Relaxed structures from a DFT study of interstitial Ti in BeO (P63mc)

They can include metastable forms and reference structures, such as a clean host or a free molecule. Learned potentials proposed many of the starting structures, and made any amorphous part.

A periodic cell (Be52O52Ti, charge -2, net moment 2 μB), relaxed in r2SCAN with forces of up to 0.32 eV/Å left:
105
Lattice="6.7271 6.991 0 -2.6908 9.3213 0 4.0363 2.3303 8.741" pbc="T T T"
Be 1.334 13.225 0.003
Be 0.083 4.267 1.408
Be 5.821 9.51 1.413
O 4.02 13.233 1.649
O 4.056 3.889 1.663
O 0.022 6.165 1.74
O 5.354 6.167 1.651
O 2.749 6.308 1.658
O -1.321 8.501 1.655
O 1.357 8.562 1.661
O 4.09 8.606 1.729
O -0.044 10.889 1.653
O 2.64 10.896 1.65
O 1.541 4.075 1.781
O 6.691 8.31 1.752
O 5.258 10.972 1.9
Be 2.677 3.119 2.192
Be 4.028 5.429 2.176
Be 0.014 7.77 2.176
Be 2.716 7.826 2.185
Be -1.359 10.078 2.198
Be 1.301 10.119 2.171
Be 2.681 12.446 2.172
Be 4.042 14.77 2.166
Be 1.495 5.553 2.293
Be 5.37 7.638 2.262
Be 3.927 10.172 2.291
Be 5.292 12.515 2.302
O 2.681 3.088 3.822
O 4.022 5.448 3.834
O -0.004 7.797 3.826
O 2.686 7.795 3.848
O 8.077 7.761 3.843
O 1.338 10.119 3.82
O 2.701 12.433 3.813
O 4.039 14.769 3.808
O 1.36 5.503 3.9
O 5.358 7.776 3.851
O 3.988 10.122 3.896
O 5.356 12.491 3.904
O 6.701 10.132 3.954
Be 4.017 3.849 4.302
Be 1.302 3.874 4.334
Be 5.407 6.241 4.325
Be 6.737 8.615 4.338
Be 2.693 6.252 4.41
Be 1.328 8.575 4.353
Be 4.034 8.573 4.381
Be -0.017 10.873 4.356
Be 2.669 10.893 4.409
Be 5.401 10.883 4.395
Be 4.009 13.234 4.405
Be 6.711 13.251 4.386
Be 5.374 15.555 4.373
O 4.021 3.807 5.879
O 5.451 6.272 5.893
O 9.407 8.525 5.979
O 1.31 8.579 5.971
O 4.056 8.582 5.991
O 6.759 8.571 5.994
O 2.678 10.877 6.037
O 8.077 10.892 5.985
O 3.994 13.231 6.033
O 6.679 13.253 5.995
O 5.375 15.546 6.013
O 2.697 6.247 6.057
O 5.365 10.914 6.058
Be 4.148 5.379 6.301
Be 2.67 3.094 6.482
Be 5.423 7.81 6.493
Be 8.064 7.78 6.545
Be 2.684 7.883 6.518
Be 7.983 12.413 6.517
Be 1.326 10.121 6.562
Be 4.048 10.113 6.612
Be 6.741 10.124 6.571
Be 2.66 12.433 6.587
Be 5.342 12.452 6.579
Be 4.024 14.784 6.582
Be 6.712 14.785 6.554
O 4.495 5.174 7.737
O 5.516 7.843 8.086
O 2.601 8.103 8.068
O 9.403 9.991 8.078
O 7.747 12.393 8.072
O 6.79 5.458 8.219
O 8.085 7.767 8.199
O 4.074 10.108 8.228
O 6.744 10.115 8.206
O 2.693 12.357 8.217
O 5.294 12.456 8.216
O 6.712 14.794 8.201
O 8.034 17.139 8.205
Ti 2.886 6.127 8.428
Be 3.938 3.948 8.598
Be 5.282 6.28 8.588
Be 4.056 8.288 8.735
Be 9.404 8.55 8.708
Be 6.768 8.608 8.698
Be 2.722 10.849 8.733
Be 5.4 10.871 8.714
Be 8.31 11.047 8.739
Be 3.967 13.223 8.732
Be 6.622 13.227 8.716
Be 8.033 15.614 8.717

A periodic cell (Be112O112Ti, charge -2), relaxed in r2SCAN with forces of up to 0.19 eV/Å left:
225
Lattice="-1.3454 11.6517 -4.3705 -9.4179 6.991 4.3705 9.4179 -2.3303 8.741" pbc="T T T"
O -1.358 8.551 -2.703
O -2.667 10.884 -2.729
O 0.005 10.868 -2.696
O -4.016 13.23 -2.74
Be -1.332 10.106 -2.186
Be -2.689 12.432 -2.193
O -3.858 9.94 -0.613
O -5.434 12.666 -0.624
O -0.017 3.107 -0.501
O -1.338 5.433 -0.518
O -2.641 7.712 -0.537
O 0.011 7.783 -0.533
O -1.308 10.102 -0.535
O 1.361 10.109 -0.532
O -2.717 12.418 -0.535
O -6.746 14.833 -0.524
Ti -5.606 10.733 -0.221
Be 0.021 1.539 -0.017
Be -1.343 3.869 -0.006
Be -2.686 6.181 -0.002
Be -0.002 6.226 -0.001
Be -3.986 8.439 0.001
Be -1.336 8.543 -0.011
Be 1.359 8.558 -0.016
Be -2.657 10.849 -0.006
Be 0.014 10.885 -0.006
Be -4.048 13.248 -0.009
Be -6.789 13.304 -0.006
Be -8.093 15.562 0.026
O -1.35 3.88 1.635
O 1.337 3.884 1.643
O -2.706 6.209 1.637
O -0.01 6.224 1.628
O 2.699 6.229 1.631
O -1.348 8.553 1.628
O 1.353 8.56 1.617
O 4.054 8.56 1.626
O -2.699 10.87 1.643
O -0.008 10.885 1.639
O 2.693 10.885 1.633
O -4.052 13.203 1.641
O -1.353 13.215 1.644
O -0.006 1.555 1.669
O -4.033 3.867 1.657
O -5.379 6.161 1.697
O -4.011 8.52 1.671
O -9.453 13.242 1.675
O -6.737 13.226 1.66
O -8.078 15.538 1.673
O -5.38 15.539 1.652
O -5.393 10.872 1.781
O -8.149 10.962 1.792
O -6.612 8.475 1.92
Be -1.368 5.428 2.138
Be 1.344 5.435 2.136
Be 4.051 5.429 2.138
Be -0.001 7.788 2.141
Be 2.703 7.791 2.145
Be -6.77 10.072 2.14
Be 1.345 0.78 2.173
Be -2.682 3.115 2.182
Be -0.002 3.106 2.172
Be 2.685 3.106 2.168
Be -4.034 5.417 2.2
Be -2.673 7.761 2.192
Be -4.041 10.077 2.214
Be -1.349 10.098 2.184
Be 1.343 10.115 2.159
Be 4.051 10.117 2.156
Be -5.396 12.433 2.207
Be -2.701 12.428 2.172
Be -0.012 12.436 2.186
Be -8.099 12.473 2.239
Be -9.43 14.774 2.195
Be -6.722 14.772 2.188
Be -4.03 14.762 2.18
Be -8.072 17.097 2.193
Be -5.322 7.713 2.31
O -1.398 5.415 3.735
O -0.007 7.795 3.747
O 1.336 0.784 3.837
O 4.022 0.785 3.84
O -2.68 3.132 3.832
O -0.006 3.111 3.831
O 2.677 3.115 3.831
O 5.356 3.113 3.84
O -4.031 5.439 3.847
O 1.341 5.435 3.753
O 4.062 5.421 3.756
O -2.673 7.763 3.84
O 2.709 7.801 3.77
O 5.383 7.773 3.811
O -1.352 10.095 3.829
O 1.337 10.12 3.787
O 4.041 10.112 3.807
O -5.38 12.448 3.847
O -2.701 12.416 3.82
O -0.012 12.412 3.837
O -6.709 14.779 3.831
O -4.012 14.774 3.826
O -6.707 5.439 3.904
O -8.085 7.748 3.908
O -5.33 7.736 3.926
O -6.745 10.103 3.88
O -4.029 10.08 3.853
O -8.071 12.467 3.87
Be -0.063 6.224 4.202
Be 2.724 6.213 4.225
Be 5.367 6.213 4.342
Be -6.75 8.529 4.344
Be 1.324 8.563 4.303
Be 4.064 8.571 4.311
Be 2.679 10.868 4.343
Be 4.057 -0.766 4.36
Be -0.009 1.559 4.366
Be 2.678 1.564 4.369
Be 5.364 1.557 4.369
Be -4.034 3.903 4.372
Be -1.345 3.901 4.354
Be 1.338 3.899 4.351
Be 4.02 3.891 4.366
Be -8.079 6.234 4.368
Be -5.368 6.203 4.422
Be -2.688 6.214 4.365
Be -4.014 8.534 4.411
Be -1.327 8.536 4.399
Be 6.727 8.558 4.367
Be -8.077 10.87 4.358
Be -5.4 10.861 4.354
Be -2.696 10.864 4.375
Be -0.011 10.865 4.372
Be -6.72 13.224 4.369
Be -4.027 13.217 4.358
Be -1.363 13.183 4.372
Be 1.352 13.153 4.38
Be -5.352 15.554 4.354
O -0.18 6.163 5.713
O 2.784 6.203 5.78
O 1.345 8.602 5.886
O 6.737 -0.767 6.008
O 2.67 1.564 6.018
O 5.356 1.554 6.019
O -1.357 3.866 6.006
O 1.34 3.939 6.026
O 4.023 3.879 6.018
O 6.698 3.894 6.031
O -2.718 6.216 6.014
O 5.388 6.194 5.986
O -6.725 8.544 6.04
O -4.031 8.546 6.046
O -1.349 8.551 6.027
O 4.137 8.611 5.98
O -5.385 10.869 6.006
O -2.71 10.869 6.017
O -0.018 10.873 6.018
O 2.679 10.888 5.982
O -4.029 13.215 5.997
O -1.378 13.158 6.021
O 1.354 13.152 6.034
O -2.671 15.542 6.016
O -5.378 6.207 6.059
Be 1.302 5.609 6.233
Be 2.767 7.807 6.309
Be 4.021 0.785 6.547
Be -1.342 5.447 6.492
Be 5.448 7.721 6.5
Be 4.033 10.184 6.492
Be -4.019 14.771 6.528
Be 6.708 0.784 6.561
Be 0.01 3.139 6.565
Be 2.674 3.134 6.575
Be 5.362 3.104 6.559
Be 8.047 3.124 6.579
Be -4.025 5.446 6.566
Be 6.719 5.429 6.558
Be 4.007 5.458 6.561
Be -5.383 7.775 6.559
Be -2.661 7.778 6.567
Be -4.044 10.095 6.557
Be -1.352 10.08 6.568
Be 1.337 10.082 6.559
Be -2.704 12.409 6.55
Be -0.016 12.415 6.562
Be 2.686 12.419 6.561
Be -1.374 14.695 6.619
Be 0.149 7.682 6.668
O 1.107 6.579 7.373
Be 2.188 7.366 8.033
O 8.065 -1.557 8.209
O 4.039 0.756 8.194
O 6.721 0.762 8.209
O 2.714 3.019 8.226
O 5.405 3.042 8.211
O 0.016 3.077 8.217
O 4.146 5.266 8.238
O -4.006 5.45 8.207
O -1.272 5.464 8.162
O -2.717 7.79 8.218
O -1.417 10.193 8.22
O 1.272 10.281 8.22
O -2.716 12.447 8.202
O -0.036 12.49 8.218
O -1.384 14.749 8.253
O -0.123 8.062 8.351
Be 6.743 -0.776 8.725
Be 5.388 1.518 8.743
Be -1.292 3.92 8.729
Be -2.621 6.238 8.726
Be 0.211 6.242 8.664
Be -2.736 10.909 8.746
Be 4.059 3.782 8.77
Be -1.428 8.648 8.801
Be -0.068 10.951 8.751
Be -1.376 13.223 8.759
Be 1.385 3.704 8.9
Be 1.223 8.776 8.886
O 1.517 5.188 8.962
Be 2.897 5.978 9.043
O -0.025 6.267 10.444
O -1.416 8.59 10.452
O 1.336 3.644 10.573
Be 1.359 5.348 10.626
Be -1.313 5.463 10.919
Be -0.038 7.785 10.948
Be 2.705 3.037 11.012

A periodic cell (Be112O112Ti, charge -2), relaxed in r2SCAN with forces of up to 0.26 eV/Å left:
225
Lattice="-1.3454 11.6517 -4.3705 -9.4179 6.991 4.3705 9.4179 -2.3303 8.741" pbc="T T T"
O -2.65 10.903 -2.758
O -1.328 8.549 -2.722
O 0.008 10.872 -2.7
O -4.017 13.193 -2.728
Be -1.334 10.103 -2.182
Be -2.68 12.437 -2.184
O -3.908 10.159 -0.644
O 0.002 3.112 -0.532
O -1.341 5.435 -0.53
O -2.612 7.773 -0.532
O 0.023 7.768 -0.529
O -1.312 10.107 -0.533
O 1.352 10.095 -0.529
O -5.358 12.518 -0.547
O -2.664 12.46 -0.542
O -6.733 14.769 -0.526
Be -4.017 8.589 -0.084
Be -0.012 1.562 0.026
Be -1.35 3.884 -0.001
Be -2.708 6.221 0.005
Be -0.004 6.22 0.002
Be 1.357 8.544 -0.001
Be -1.32 8.55 0.014
Be -2.653 10.914 -0.018
Be 0.013 10.877 -0.003
Be -6.695 13.189 -0.015
Be -4.045 13.203 -0.007
Be -8.074 15.51 0.034
Be -5.375 15.528 0.008
Be -9.429 17.849 0.027
Be -5.375 10.45 0.101
Be -5.225 8.753 1.455
O -1.346 3.888 1.647
O 2.692 6.216 1.649
O 1.371 8.542 1.648
O 4.041 8.543 1.641
O 0.023 10.871 1.645
O 2.699 10.865 1.642
O -1.319 13.227 1.639
O 0.002 1.572 1.661
O -4.008 3.813 1.663
O 1.334 3.9 1.659
O -2.709 6.221 1.661
O 0 6.215 1.651
O -1.275 8.55 1.659
O -8.091 10.908 1.659
O -5.351 10.882 1.749
O -2.616 10.968 1.651
O -9.432 13.213 1.661
O -6.725 13.203 1.658
O -4.021 13.222 1.66
O -8.069 15.517 1.673
O -5.381 15.526 1.661
O -5.425 5.855 1.77
O -3.75 8.761 1.771
O -6.845 8.614 1.902
Be 1.347 0.781 2.186
Be -2.679 3.082 2.197
Be -0.006 3.119 2.191
Be 2.68 3.102 2.167
Be -4.028 5.382 2.23
Be -1.36 5.442 2.182
Be 1.343 5.445 2.185
Be 4.039 5.443 2.175
Be -2.646 7.782 2.226
Be 0.023 7.771 2.18
Be 2.703 7.769 2.178
Be -1.319 10.105 2.179
Be 1.357 10.098 2.177
Be 4.037 10.095 2.18
Be -8.08 12.449 2.187
Be -5.367 12.448 2.184
Be 0.005 12.424 2.174
Be -2.655 12.481 2.19
Be -9.418 14.761 2.198
Be -6.72 14.75 2.19
Be -4.026 14.766 2.19
Be -8.065 17.082 2.19
Be -6.785 10.171 2.286
Be -3.888 10.231 2.289
O 1.348 0.775 3.832
O 4.04 0.772 3.824
O -2.669 3.123 3.845
O 0.004 3.12 3.828
O 2.676 3.095 3.797
O 5.397 3.095 3.804
O -1.341 5.438 3.827
O 1.349 5.446 3.829
O 4.038 5.442 3.821
O 0.007 7.77 3.822
O 2.697 7.769 3.825
O 5.392 7.79 3.787
O -1.346 10.087 3.834
O 1.347 10.092 3.822
O 4.04 10.093 3.823
O -8.075 12.441 3.842
O -2.693 12.421 3.843
O -0.013 12.389 3.82
O -6.722 14.759 3.84
O -4.048 14.762 3.838
O -6.755 5.395 3.903
O -4.013 5.42 3.874
O -8.113 7.754 3.904
O -2.666 7.752 3.87
O -6.737 10.141 3.906
O -4.018 10.137 3.902
O -5.381 12.449 3.851
O -5.382 7.762 3.97
Be 2.694 1.539 4.344
Be 4.036 3.838 4.287
Be 5.424 6.242 4.287
Be 1.333 13.152 4.349
Be 4.036 -0.777 4.361
Be 5.38 1.546 4.359
Be 0.01 1.571 4.369
Be -1.34 3.889 4.376
Be 1.346 3.881 4.354
Be -5.377 6.236 4.359
Be -2.69 6.209 4.383
Be -0.011 6.223 4.351
Be 2.684 6.224 4.357
Be -6.699 8.524 4.37
Be -4.059 8.521 4.354
Be -1.346 8.538 4.375
Be 1.339 8.548 4.351
Be 4.05 8.55 4.352
Be 6.74 8.555 4.351
Be -8.084 10.891 4.395
Be -5.375 10.896 4.394
Be -2.673 10.885 4.395
Be -0.006 10.86 4.362
Be 2.697 10.855 4.374
Be 5.386 10.865 4.373
Be -6.724 13.212 4.37
Be -4.027 13.214 4.362
Be -1.34 13.228 4.352
Be -5.377 15.536 4.363
O 4.035 3.792 5.873
O 5.465 6.268 5.871
O 6.716 -0.781 6.019
O 2.695 1.511 5.979
O 5.386 1.534 6.011
O -1.343 3.896 6.02
O 1.35 3.875 5.978
O 6.717 3.889 6.014
O -5.383 6.191 6.047
O -2.702 6.212 6.03
O -0.034 6.233 5.977
O 2.696 6.216 6.022
O -6.739 8.55 6.042
O -4.025 8.547 6.038
O -1.355 8.544 6.024
O 1.315 8.557 5.976
O 4.057 8.553 5.977
O -0.023 10.845 6.014
O 2.689 10.844 6.018
O -5.379 10.883 6.037
O -2.68 10.875 6.027
O 1.301 13.089 6.021
O -4.032 13.207 6.015
O -1.346 13.193 6.015
O -2.682 15.538 6.01
Be 4.145 5.379 6.247
Be 4.04 0.763 6.55
Be 2.687 3.065 6.49
Be 1.271 5.417 6.515
Be -5.379 7.761 6.526
Be -0.009 7.771 6.547
Be 2.68 7.847 6.515
Be 5.421 7.799 6.494
Be -4.025 10.087 6.539
Be -2.68 12.425 6.537
Be -1.35 14.742 6.545
Be -4.024 14.77 6.526
Be 6.724 0.77 6.557
Be 0.016 3.116 6.596
Be 5.374 3.091 6.551
Be 8.059 3.113 6.563
Be -4.044 5.431 6.556
Be -1.362 5.44 6.557
Be 6.735 5.451 6.553
Be -2.699 7.765 6.555
Be -1.352 10.084 6.561
Be 1.335 10.099 6.556
Be 4.051 10.089 6.602
Be -0.031 12.379 6.555
Be 2.697 12.389 6.562
O 4.446 5.203 7.713
O 2.705 2.965 8.094
O 1.094 5.383 8.085
O 2.616 8.022 8.085
O 8.073 -1.549 8.197
O 4.045 0.736 8.203
O 6.74 0.755 8.203
O 5.415 3.032 8.21
O -0.06 3.053 8.186
O -4.05 5.434 8.209
O -1.411 5.442 8.201
O -2.698 7.765 8.209
O -0.027 7.785 8.2
O -1.357 10.099 8.211
O 1.307 10.156 8.204
O -2.675 12.418 8.171
O -0.017 12.425 8.214
O -1.356 14.746 8.208
Ti 3.015 6.035 8.518
Be 4.008 3.844 8.658
Be -1.31 3.872 8.716
Be -2.713 6.21 8.737
Be -0.057 6.208 8.719
Be -1.357 8.546 8.739
Be 1.324 8.602 8.72
Be -2.697 10.875 8.732
Be -0.016 10.889 8.748
Be -1.347 13.205 8.74
Be 5.39 1.521 8.756
Be 1.72 4.092 8.84
Be 3.262 4.806 10.197
O -0.032 6.218 10.395
O -1.355 8.55 10.394
O 1.361 3.857 10.487
Be -1.36 5.435 10.918
Be -0.01 7.775 10.924
Be 2.653 2.908 11.031
Be 1.255 5.453 11.027

A periodic cell (Be52O52Ti, charge +3, net moment 1 μB), relaxed in r2SCAN with forces of up to 0.34 eV/Å left:
105
Lattice="6.7271 6.991 0 -2.6908 9.3213 0 4.0363 2.3303 8.741" pbc="T T T"
Be 1.364 3.887 0.028
Be 0.01 6.192 0.023
Be 2.689 6.215 0.024
Be 1.37 8.544 0.03
Be 4.01 8.575 0.039
Be 2.695 10.87 0.03
Be 5.375 10.883 0.024
Be 1.349 13.184 0.031
Be 4.04 13.154 0.047
Be 0.039 10.877 0.059
Ti 6.696 6.966 0.733
O 1.348 3.87 1.669
O 4.042 3.89 1.686
O 0.007 6.216 1.655
O 2.711 6.207 1.661
O 1.345 8.534 1.671
O 4.05 8.546 1.678
O 0.001 10.863 1.706
O 2.693 10.871 1.689
O 5.396 10.867 1.661
O 4.039 13.201 1.689
O 5.414 6.23 1.867
O -1.357 8.547 1.869
O 6.731 8.514 1.869
Be 2.692 3.116 2.204
Be 1.351 5.436 2.191
Be 4.021 5.433 2.224
Be 0.02 7.743 2.219
Be 2.688 7.755 2.196
Be 1.361 10.079 2.204
Be 4.049 10.11 2.201
Be 6.734 10.111 2.215
Be 2.688 12.417 2.203
Be 5.411 12.413 2.2
Be 5.281 7.855 2.413
Be -1.253 10.136 2.4
Be 4.072 14.623 2.406
O 1.35 5.439 3.837
O 2.696 7.766 3.838
O 5.393 12.419 3.845
O 2.707 3.102 3.899
O 4.035 5.43 3.888
O 0.016 7.747 3.867
O 1.355 10.095 3.899
O 4.045 10.092 3.866
O 6.736 10.107 3.859
O 2.697 12.417 3.901
O 5.367 7.779 3.956
O 8.1 7.771 3.979
O 4.047 14.723 3.954
Be 4.045 3.902 4.329
Be 2.719 10.854 4.317
Be 1.325 3.91 4.354
Be 2.674 6.221 4.364
Be 5.393 6.211 4.414
Be 1.35 8.498 4.361
Be 4.01 8.534 4.412
Be 6.718 8.576 4.416
Be 0.014 10.874 4.379
Be 5.408 10.881 4.37
Be 4.083 13.177 4.408
Be 6.737 13.193 4.387
Be 5.411 15.496 4.421
O 2.673 6.235 6.014
O 5.415 6.226 6.046
O 1.341 8.506 6.013
O 4.033 8.51 6.039
O 6.705 8.564 6.048
O 5.421 10.877 6.019
O 8.059 10.9 6.006
O 4.072 13.189 6.042
O 6.732 13.195 6.046
O 4.05 3.917 6.119
O 9.404 8.531 6.125
O 2.731 10.848 6.118
O 5.385 15.494 6.051
Be 2.619 3.16 6.377
Be 1.352 9.997 6.377
Be 2.769 12.456 6.383
Be 4.037 5.629 6.488
Be 7.917 7.668 6.495
Be 4.216 9.999 6.487
Be 2.68 7.761 6.579
Be 5.387 7.765 6.595
Be 6.743 10.111 6.579
Be 5.419 12.418 6.584
Be 8.064 12.449 6.571
Be 4.049 14.737 6.591
Be 6.725 14.722 6.582
Be 2.828 10.778 7.844
Be 4.033 4.031 7.851
Be 9.308 8.477 7.863
O 4.038 5.509 8.145
O 4.118 10.057 8.142
O 9.428 10.109 8.093
O 2.669 12.397 8.132
O 8.093 17.08 8.101
O 6.725 5.402 8.238
O 8.028 7.726 8.151
O 2.683 7.778 8.224
O 5.392 7.762 8.233
O 6.759 10.101 8.227
O 5.378 12.419 8.235
O 8.081 12.425 8.225
O 6.736 14.759 8.235

A periodic cell (Be112O112Ti, charge +4), relaxed in r2SCAN with forces of up to 0.10 eV/Å left:
225
Lattice="-1.3454 11.6517 -4.3705 -9.4179 6.991 4.3705 9.4179 -2.3303 8.741" pbc="T T T"
Ti -1.344 11.652 -3.591
O -1.346 8.549 -2.709
O -4.031 13.203 -2.704
O -2.661 10.893 -2.575
O -0.03 10.891 -2.575
Be -1.345 9.924 -1.957
Be -2.839 12.514 -1.953
O 0.001 3.178 -0.628
O -1.347 5.441 -0.538
O -2.688 7.767 -0.528
O -0.004 7.766 -0.528
O -4.035 10.098 -0.52
O 1.342 10.095 -0.521
O -5.377 12.43 -0.528
O -6.722 14.754 -0.538
O -1.346 10.075 -0.428
O -2.707 12.439 -0.423
Be -1.356 3.905 0.001
Be -2.685 6.211 0.005
Be 0.003 6.211 0.008
Be -4.024 8.54 0.015
Be 1.34 8.533 0.017
Be -5.379 10.884 0.013
Be 2.685 10.879 0.013
Be -6.728 13.208 0.001
Be -8.061 15.514 -0.003
Be -1.344 8.497 0.071
Be -2.71 10.859 0.081
Be 0.019 10.857 0.082
Be -4.075 13.228 0.069
Be -1.345 13.228 0.083
O -5.332 6.22 1.62
O 3.988 8.549 1.62
O -6.692 8.564 1.617
O -8.044 10.913 1.616
O -9.416 13.215 1.647
O -6.723 13.219 1.648
O -8.079 15.55 1.642
O -4.023 3.881 1.652
O -1.334 3.871 1.651
O 1.337 3.869 1.651
O -2.673 6.21 1.655
O 0.003 6.207 1.658
O 2.684 6.208 1.657
O -4.027 8.544 1.659
O -1.346 8.53 1.686
O 1.329 8.542 1.659
O -5.377 10.88 1.657
O -2.697 10.87 1.691
O 0.002 10.869 1.69
O 2.684 10.876 1.656
O -4.048 13.214 1.686
O -1.345 13.215 1.701
O -5.384 15.54 1.653
O 0 1.518 1.802
Be -2.692 3.134 2.205
Be 2.696 3.126 2.206
Be 0.001 3.182 2.229
Be -3.988 5.436 2.188
Be -1.336 5.448 2.196
Be 1.341 5.443 2.195
Be 4.007 5.402 2.186
Be -5.341 7.771 2.18
Be -2.685 7.761 2.207
Be -0.004 7.759 2.208
Be 2.642 7.759 2.189
Be -6.706 10.13 2.178
Be -4.038 10.095 2.207
Be -1.347 10.087 2.218
Be 1.342 10.09 2.206
Be 3.997 10.1 2.177
Be -5.391 12.431 2.197
Be -2.701 12.422 2.206
Be 0.011 12.421 2.205
Be -8.054 12.468 2.185
Be -9.4 14.741 2.201
Be -6.721 14.758 2.183
Be -4.051 14.761 2.189
Be -8.008 17.051 2.22
Be 1.495 0.858 2.417
Be 6.602 8.471 3.418
O -6.665 5.402 3.741
O 5.321 7.732 3.74
O 4.033 0.778 3.844
O 5.381 3.111 3.835
O -4.029 5.441 3.838
O -1.341 5.433 3.849
O 1.346 5.43 3.849
O 4.035 5.429 3.837
O -8.111 7.746 3.763
O -5.403 7.764 3.832
O -2.697 7.763 3.849
O 2.686 7.766 3.838
O -6.743 10.08 3.832
O -4.048 10.09 3.848
O 1.354 10.091 3.846
O 4.059 10.092 3.83
O -8.069 12.431 3.834
O -5.396 12.418 3.837
O -2.696 12.418 3.841
O 0.007 12.419 3.839
O -6.739 14.757 3.828
O 1.362 0.785 3.946
O -2.688 3.107 3.851
O 0 3.108 3.866
O 2.688 3.103 3.853
O 0 7.76 3.852
O -1.346 10.092 3.853
O -4.046 14.759 3.853
Be -1.344 13.147 4.335
Be -4.05 13.172 4.344
Be 1.36 13.172 4.344
Be -5.419 15.545 4.341
Be 2.729 1.573 4.439
Be 5.38 1.565 4.368
Be -4.037 3.889 4.373
Be -1.35 3.894 4.391
Be 1.353 3.891 4.391
Be 4.04 3.883 4.374
Be -5.357 6.218 4.368
Be -2.684 6.216 4.375
Be 0.002 6.214 4.376
Be 2.688 6.211 4.368
Be 5.373 6.192 4.364
Be -4.027 8.544 4.376
Be -1.346 8.54 4.376
Be 1.34 8.54 4.375
Be 4.012 8.544 4.366
Be -6.677 8.573 4.396
Be -8.059 10.895 4.373
Be -5.38 10.874 4.375
Be -2.695 10.856 4.375
Be 0.004 10.857 4.374
Be 2.687 10.869 4.371
Be 5.332 10.904 4.394
Be -6.732 13.206 4.374
O 6.694 -0.757 5.989
O 5.381 1.559 6.019
O 4.039 3.887 6.024
O 6.72 3.901 6.014
O -5.396 6.213 6.013
O -2.688 6.212 6.032
O 0.001 6.211 6.048
O 2.691 6.213 6.028
O 5.388 6.23 6.01
O -6.732 8.538 6.038
O -4.043 8.537 6.021
O -1.345 8.543 6.025
O 1.349 8.543 6.024
O 4.054 8.54 6.012
O -5.396 10.858 6.024
O -2.698 10.864 6.024
O 0.004 10.866 6.021
O 2.705 10.858 6.018
O -4.057 13.162 5.992
O -1.344 13.166 5.994
O 1.37 13.162 5.992
O 2.705 1.56 6.057
O -1.345 3.886 6.054
O 1.347 3.885 6.056
O -2.719 15.52 6.098
Be -1.343 14.666 6.298
Be 6.708 0.811 6.545
Be -4.033 5.436 6.545
Be -1.351 5.444 6.539
Be 1.352 5.444 6.536
Be 4.037 5.433 6.543
Be -2.689 7.774 6.543
Be -0.001 7.783 6.537
Be 2.685 7.769 6.542
Be -1.347 10.094 6.548
Be 1.346 10.093 6.548
Be -2.709 12.389 6.545
Be 0.019 12.389 6.545
Be -4.243 14.64 6.461
Be 4.046 0.774 6.566
Be 0 3.109 6.56
Be 2.709 3.107 6.558
Be 5.383 3.109 6.55
Be 8.056 3.149 6.554
Be 6.706 5.42 6.57
Be 5.32 7.731 6.59
Be -5.352 7.762 6.571
Be -4.04 10.089 6.557
Be 4.012 10.086 6.571
Be 2.722 12.392 6.556
O 8.112 -1.576 8.132
O -1.345 14.803 8.131
O 4.054 0.766 8.207
O 6.744 0.761 8.202
O 2.701 3.106 8.223
O 5.395 3.1 8.199
O -4.049 5.443 8.193
O 4.051 5.441 8.192
O -2.697 7.777 8.193
O 0.002 7.777 8.212
O 2.702 7.778 8.19
O -1.345 10.113 8.197
O 1.347 10.11 8.196
O -2.685 12.448 8.199
O -0.004 12.447 8.2
O 0.001 3.113 8.266
O -1.344 5.439 8.256
O 1.348 5.44 8.254
Be -1.377 3.87 8.646
Be 1.377 3.871 8.637
Be 0.001 6.251 8.628
Be 5.384 1.557 8.74
Be 4.074 3.891 8.711
Be -2.739 6.245 8.694
Be 2.743 6.244 8.694
Be -1.366 8.571 8.704
Be 1.368 8.57 8.705
Be -2.694 10.87 8.733
Be 0.002 10.87 8.733
Be -1.345 13.145 8.761
O -1.371 8.584 10.358
O 1.378 3.867 10.473
O 0.001 6.25 10.472
Be -1.424 5.486 10.67
Be 1.426 5.484 10.666
Be 2.896 2.99 10.831
Be 0.001 8.003 10.829
Be 1.473 3.812 12.162
Be 0.002 6.361 12.161
